DFT results

With r²SCAN, we obtain for CeIrSi2 (Cmcm) a net spin moment of 0.00 μB per atom.
Calculations on CrTeCl (P3m1) with r²SCAN+rVV10 yield a maximum local magnetic moment of 3.09 μB, a magnetization of 0.47 T and a ferromagnetic stabilization energy relative to the lowest competing magnetic order of 1 meV per magnetic atom.
With r²SCAN+U, we obtain for orthorhombic GdTiO₃ a density ρ of 7.09 g cm⁻³ and an energy relative to competing phases of -71 meV/atom.
With r²SCAN+rVV10, we obtain for ordered YSb₀.₅As₀.₅ (Fd-3m) a net spin moment of 0.00 μB per atom.
Calculations on ordered Hf₀.₅Ti₀.₅O₂ (P-4m2) with HSE06 yield a calculated bandgap of 3.99 eV. In experiments on Hf0.5Ti0.5O2 (orthorhombic, Pbcn), the optical gap is 3.42 eV (film, annealed, indirect allowed transition, XPS Hf:Ti 0.38:0.62, optical absorption).
Calculations on Rb2CuRhCl6 (Fm-3m) with HSE06 yield a calculated bandgap of 1.45 eV.
With r²SCAN, we obtain for LiCaAlF₆ (lithium calcium hexafluoroaluminate) (P6₃22) a net spin moment of 0.00 μB per atom.
With HSE06, we obtain for Al₃O₃N (R-3m) a calculated lowest direct bandgap of 5.90 eV, a density ρ of 3.75 g cm⁻³ and an energy relative to competing phases of 54 meV/atom. As measured, Al3O3N (cubic, Fd-3m) has a density of 3.78 g/cm³ (calculated from lattice parameter).
Calculations on EuRu₂ (Fd-3m) with r²SCAN yield a maximum local magnetic moment of 6.73 μB, a magnetization of 1.01 T and a modulus of the electron spin polarization P(E_F) of 18 %.
Calculations on Sc(SO₄)Cl (C2/c) with r²SCAN+rVV10 yield a density ρ of 2.72 g cm⁻³, an energy relative to competing phases of 7 meV/atom and an E_coh of 5.17 eV per atom.
Calculations on Cs₂AgBiF₆ (Fm-3m) with DD-RSH-CAM with spin-orbit coupling yield a calculated bandgap of 6.16 eV.
With HSE06, we obtain for alpha-cesium tin tribromide a calculated bandgap of 0.86 eV.
With r²SCAN, we obtain for Nb₂C₂H (P6₃/mmc) a volume of 9.4 Å³ per atom.
Calculations on Mn₂Ga₅ (P4/mbm) with r²SCAN yield a formation enthalpy of -0.15 eV per atom.
With r²SCAN, we obtain for RbAl(SeO₄)₂ (P-3m1) a formation enthalpy of -1.44 eV per atom.
With r²SCAN+U, we obtain for FeF₃ (iron trifluoride) (R-3) a density ρ of 3.33 g cm⁻³ and an energy relative to competing phases of 116 meV/atom. When FeF3 (R-3c) is measured, the density is 3.52 g/cm³ (293 K).
With PBE, we obtain for Mg₅Au₂P₄ (P-42m) a formation enthalpy of -0.45 eV per atom.
With r²SCAN linear response, Monte Carlo, we obtain for chalcopyrite AgFeSe2 (I-42d) (transition: Néel) a Néel point calculated by the linear-response method of 731 K.
Calculations on Li₂CaGeO₄ (lithium calcium germanate) (I-42m) with PBE yield a volume of 11.3 Å³ per atom. Experiment gives it a volume of 10.89 Å³/atom (diffraction).
With r²SCAN+U, we obtain for K2AlCrF6 (Fm-3m) a volume of 14.1 Å³ per atom.
Calculations on Ta₁₁Re₂Os₃Se₂ (P4mm) with r²SCAN+rVV10 yield a net spin moment of 0.00 μB per atom.
Calculations on Cs2Be2(SO4)3 (Imm2) with DD-r²SCANH with spin-orbit coupling yield a DD-r2SCANH minimum direct gap minus fundamental gap of 0.02 eV.
Calculations on Mn₂WO₆ (P4₂/mnm) with r²SCAN+rVV10 yield a maximum local magnetic moment of 3.25 μB, a magnetization of 0.00 T and a ferromagnetic stabilization energy relative to the lowest competing magnetic order of -47 meV per magnetic atom.
Calculations on rocksalt tungsten mononitride with r²SCAN yield a net spin moment of 0.00 μB per atom.